Within r2SCAN, Ga2AlIn3N6 [P31m] is found to have a calculated energy gap of 1.1 eV.
Mo4S3Se3Te2 [Pm] was studied in HSE06, where its calculated energy gap equals 1.0 eV.
Within HSE06, In8Te3Se3S2 [P3m1] ([1-100], [0001] shear strain component = +4.5%) is found to have a calculated energy gap of 0.7 eV.
cubic K2SnCl6 [Fm-3m] (+1% uniaxial strain along [111]) was studied in SCAN, where its calculated energy gap equals 2.9 eV.
Within GFN1-xTB (tight binding), a freestanding sheet of MoWS4 (+1.6% uniaxial strain along the shortest lattice vector) is found to have a calculated energy gap of 1.6 eV.
wurtzite InN (-1.5% [0001] uniaxial strain) was studied in AM05 (remark: doubtful: the gap is so narrow that the bands may be crossed or inverted), where its calculated energy gap equals 0.0 eV. Experimentally, unstrained InN (P63mc) has a band gap of 0.7 eV (approximate).
Al2GaN3 [Cm] (ordered Cm structure with 44% unlike-atom pairs) was studied in PBE0@PBE, where its calculated energy gap equals 5.1 eV. In experiments on Al2GaN3 (alloy, P63mc), the band gap is 4.87 eV (film, optical transmittance and reflectance).
Within PBE+D3(BJ), Mo3WSe8 [Imm2] (+1.6% (010) biaxial strain) is found to have a calculated energy gap of 0.7 eV.
In4GaAlP6 [Cm] (+3.38% shear strain between [001] and [010]) was studied in r2SCAN+D3(BJ), where its calculated energy gap equals 1.4 eV.
Within WC, double perovskite OsZnBa2O6 is found to have a calculated energy gap of 0.0 eV.
Within GLLB-SC, HgPbSe2 [R3m] is found to have a calculated energy gap of 1.3 eV.
InLi3 [Fm-3m] (-1.5% [110] uniaxial strain) was studied in PBE, where its calculated energy gap equals 0.0 eV.